Simulation summary

WMoSe4 [P-3m1] by rev-vdW-DF2 => volume 21 Å³ per atom
Na4Ti3NiO8 [R-3m, #166] by r2SCAN meta-GGA => magnetic moment 0.2 μB per atom
Mo2Pt [R32, #155] by DFT (PBEsol) => density 14.24 g/cm³, mean distance to the nearest neighbour 2.748 Å, lattice constant a 4.799 Å, lattice constant c 13.58 Å, mean distance from the Mo site to its 12 nearest neighbours 2.771 Å
Ga2AlAs3 [Imm2, #44], ε_biax = +1.6% in the (001) plane, all other strains zero by GFN1-xTB (tight binding) => lowest optical phonon at the zone centre (negative if imaginary) 63.76 cm⁻¹
behierite (BTaO4) by r2SCAN+D3(BJ) => volume 9 Å³ per atom; vs experiment: volume 8.82 Å³/atom (diffraction)
SnC2Si9 [P3, #143], +1% biaxial strain parallel to (0001) by PET-OMAD-S (machine-learned potential) => volume 17 Å³ per atom
VCoSi [F-43m, #216], ε_[001] = +2%, uniaxial by DFT (PBE) => density 5.716 g/cm³, mean distance to the nearest neighbour 2.353 Å, shortest distance from Co to its first shell of neighbours 2.353 Å, longest distance from Co to its first shell of neighbours 2.353 Å, mean transverse strain -0.563 %
Cd3In [Pm-3m] by DFT (PBE) => elastic constant C44 1.81 GPa, Poisson's ratio (Hill average) 0.444, longitudinal speed of sound in a polycrystal 2.351 km/s, transverse speed of sound in a polycrystal 0.745 km/s, elastic Debye temperature 87.65 K
HfSSe [P2/m, #10], -1.5% biaxial strain parallel to (100) by DFT-LDA => volume 21 Å³ per atom
ilmenite potassium metaantimonate by DFT (PBEsol) => electron effective mass 0.44 electron masses
lonsdaleite germanium by HSE06 hybrid DFT => computed band gap 0.3 eV
Fe2AlO4 spinel [Fd-3m, #227], +1.5% biaxial strain parallel to (111) by CHGNet 0.3.0 (machine-learned potential) (remark: doubtful: the cells may differ in a second way, such as a distortion that only some of them made, so their differences needn't come from the stated change) => energy relative to the unstrained cell -2.290 meV/atom, mean in-plane stress, positive in tension 2.170 GPa
aluminum, face-centered cubic starting structure by DFT-LDA => volume 16 Å³ per atom; vs experiment: volume 16.41 Å³/atom (diffraction)
1T-palladium ditelluride by optB88-vdW => density of states within about 0.2 eV of the Fermi level 0.482 states/eV per atom, mean Fermi velocity 6.807 10⁵ m/s
Ga6AlN7 [C2/m, #12], ε_biax = +1% in the (100) plane, all other strains zero by DFT (PBE) (remark: doubtful) => hole mass (harmonic mean over directions) 0.746 m_e
Ga4PAsSb2 [P1], +1.5% uniaxial strain along [100] by DFT (PBE) => energy relative to the unstrained cell 1.556 meV/atom, uniaxial stress, positive in tension 1.334 GPa